Computed values

Within vdW-DF2, rhombohedral ZrS₂ [R-3m] ((0001) plane strained biaxially by -1.5%) is found to have an E_strained − E_unstrained of 5.195 meV/atom and a mean biaxial stress (tension positive) of -2.246 GPa.

CdI2-type SnSe₂ (+1.5% strain applied along the [1-100] axis) was studied in r²SCAN+D3(BJ) (remark: doubtful), where its lattice thermal conductivity κL along c at 300 K equals 1.642 W m⁻¹ K⁻¹. In experiments on unstrained SnSe2 (P-3m1), the thermal conductivity is 0.9 W/(m K) (single crystal, along c, 300 K, laser flash).

cubic ZrAg₃KSe₄ [P-43m] was studied in r²SCAN+D3(BJ)-ATM, where its lowest zone-center optical phonon frequency (negative if imaginary) equals 35.02 cm⁻¹, its average high-frequency dielectric constant equals 4.933, its isotropically averaged refractive index n(λ → ∞) equals 2.221 and its birefringence Δn (ne − no) equals 0.000.

Within DFT-r2SCAN, delafossite InAgO₂ [R-3m] is found to have an E_form of -1.24 eV atom⁻¹.

Within GFN1-xTB (tight binding), rhombohedral PtS₂ [R-3m] ((0001) plane strained biaxially by -3.6%) (remark: doubtful: it relaxed to a cell whose proportions differ from the given one's by over 8%) is found to have an E_strained − E_unstrained of 13.62 meV/atom and a mean biaxial stress (tension positive) of -2.806 GPa.

tetragonal KRb₂CsS₂ [P-4m2] (+3.6% strain applied along the [100] axis) was studied in DFT-r2SCAN, where its lowest zone-center optical phonon frequency (negative if imaginary) equals 44.35 cm⁻¹, its average high-frequency dielectric constant equals 3.048 and its isotropically averaged refractive index n(λ → ∞) equals 1.746.

Within GW (G₀W₀@HSE06), LaScTa2O8 [C2] is found to have a calculated bandgap of 5.93 eV.

Within rVV10, SnGeBi2S5 [R3m] is found to have a K0 of 36 GPa.

monoclinic C₂H₃CuClN [P2₁/m] was studied in PET-OMAD-S (machine-learned potential) (remark: doubtful: it includes the strain energy of another functional's geometry), where its E_form equals -0.07 eV atom⁻¹.

Within DFT-PBEsol, CsBC [P63/mmc] is found to have a calculated bandgap of 0.00 eV.

Within DFT-PBEsol, Y2SSe2 [Immm] is found to have a me* of 0.39 m₀.

tetragonal VGdO₄ [P4/nbm] (-2% strain applied along the [110] axis) was studied in MGGAC, where its maximum atom-resolved spin moment equals 6.788 μ_B.

Ca2Sn3Al [Cm] was studied in BEEF-vdW, where its atomic volume equals 27.9 Å³/atom.

Within DFT-HSE06, cubic Ni₅Ta [F-43m] is found to have an atomic volume of 11.5 Å³/atom.

Y3PtAl3Sn2 [P-62m] (on the lattice of Y3CoAl3Sn2) was studied in optB88-vdW, where its calculated bandgap equals 0.00 eV.

Within r²SCAN+SOC, monoclinic ZnSn₂PbS₄ [Cm] is found to have an atomic volume of 25.8 Å³/atom.

trigonal Al₄P₂AsSb [P3m1] was studied in DFT-PBEsol (remark: doubtful), where its me* equals 0.36 m₀.

Within DFT (LDA), TaB [Cmcm] is found to have a density of states N(E) averaged over approximately EF ± 0.2 eV of 0.216 states/eV per atom and an average band velocity magnitude at EF of 6.455 10⁵ m/s.

Within SevenNet-l3i5+D3(BJ) (machine-learned potential), tetragonal AuNaK₂O [P4/mmm] (remark: without LO-TO splitting) is found to have a highest Γ-point phonon frequency of 413 cm⁻¹.

monoclinic Sn₃Ca₂O₈ [C2/m] was studied in DFT-r2SCAN, where its low-frequency dielectric constant equals 9.0.

tetragonal Ga₂Ba₃O₆ [I4/mmm] was studied in vdW-DF-C09, where its calculated lowest direct band-gap energy E_dir equals 1.384 eV.

Ca2Pb3Bi2O2 [P-4m2] was studied in DFT-HSE06, where its lowest zone-center optical phonon frequency (negative if imaginary) equals -75.05 cm⁻¹.

hexagonal Au₅Sr [P6/mmm] (same cell size and shape as SrPt₅) was studied in DFT-PBEsol (remark: without LO-TO splitting), where its highest Γ-point phonon frequency equals 238 cm⁻¹.

Within MS-B86bl, Nb2Co [I4/mcm] is found to have a calculated bandgap of 0.00 eV.

tetragonal MgBa₄ [I4/m] was studied in PET-OMat-S (machine-learned potential), where its atomic volume equals 55.3 Å³/atom.

cubic BiIn₄Sb₃ [P-43m] (+1.6% strain applied along the [001] axis) was studied in DFT-PBEsol (remark: without LO-TO splitting), where its highest Γ-point phonon frequency equals 166 cm⁻¹.

Within DFT-r2SCAN, vacancy-ordered double perovskite TiRb₂Br₆ is found to have an average high-frequency dielectric constant of 3.711, an isotropically averaged refractive index n(λ → ∞) of 1.926 and a birefringence Δn (ne − no) of 0.000.

tetragonal CuTiZr₄ [P4/mmm] was studied in PET-OMat-S (machine-learned potential) (remark: without LO-TO splitting), where its highest Γ-point phonon frequency equals 208 cm⁻¹.

Within DFT-HSE06, tetragonal BaCs₂Cl₄ [I4/mmm] is found to have an E_form of -2.33 eV atom⁻¹.

Within HSE06+D3(BJ), triclinic Al₂Ge₄O₁₁ [P-1] is found to have a calculated bandgap of 4.32 eV.

Within Hartree-Fock, Ca2AlNbO6 [I4/m] is found to have an atomic volume of 11.2 Å³/atom.

rhombohedral GdNaSe₂ [R-3m] ((0001) plane strained biaxially by -1.6%) was studied in BLYP+U, where its net magnetization equals 1.75 μB/atom.